DFT results

Compound; Space group; System; Theory; Calculated VBM–CBM gap [eV]; lab value
Ruddlesden-Popper Sr2TiO4; -; +1.5% equibiaxial strain in (110), other strain components zero; r2SCAN; 2.39; unstrained Sr2TiO4 (I4/mmm): band gap 3.52 eV (powder, 295 K, diffuse reflectance)
TiIn3; I4/mmm; -; HSE06; 0.00; -
CrB-type CaSi; Cmcm; -3% [100] uniaxial strain, lateral dimensions fixed; LDA; 0.00; -
Au4SrAs2; R-3m; -; PBEsol; 0.00; -
ordered In0.25Ga0.75P0.75Sb0.25; P3m1; ε_biax = +1.6% in the (11-20) plane; PBEsol; 0.00; -
HfVI6; C2/m; +0.75% biaxial strain in the (0001) plane; GW (G0W0 from r2SCAN); 2.03; -
Hf2MoAg; P4/mmm; -; LDA; 0.00; -
YAlSi; P-6m2; -; HSE06; 0.00; -
BaCd4La; F-43m; -; HSE06; 0.00; -
Rb2PdSe2; Immm; -; evGW0@r2SCAN; 2.57; -
LiNbO3-type MgTiO3; R3c; +2% equibiaxial strain in (10-10), other strain components zero; HSE06; 5.09; unstrained MgTiO3 (R-3): band gap 3.7 eV (298 K)
HfNb3Zn4; I4/mmm; -; sX-LDA; 0.00; -
CaYGaSi; Amm2; -; PBEsol; 0.00; -
CdY4Se7; Cm; -; evGW0@PBEsol; 1.66; -
MgGa2Se2Te2; P1; -; HSE06; 2.43; -
orthorhombic MgSiN2; -; uniaxial strain ∥ [100]: -2.4%; r2SCAN+D3(BJ); 4.88; unstrained MgSiN2 (wurtzite-type superstructure, orthorhombic, Pna21): band gap 5.6 eV (powder, X-ray absorption and emission spectroscopy)
cubic LiRhO2; -; -; TASK; 2.02; -
Co2Al2Si; P-3m1; uniaxial strain ∥ [0001]: -2%; HISS; 0.00; -
VPd; P4/nmm; -; r2SCAN; 0.00; -
Ca3Al2O6; I4/mmm; -; r2SCAN; 3.21; -
Zr3SeS5; R3; ε_biax = -1% in the (0001) plane; LDA; 0.67; -
K3AlGa2O6; C2/m; -; PBEsol+D3(BJ); 3.64; -
AsSBr; P-1; -; DD-r2SCANH; 1.96; AsSBr (phase not stated): optical gap 2.67 eV (absorption edge)
anti-Ruddlesden-Popper Ca4Sb2O; I4/mmm; -; mTASK; 2.10; -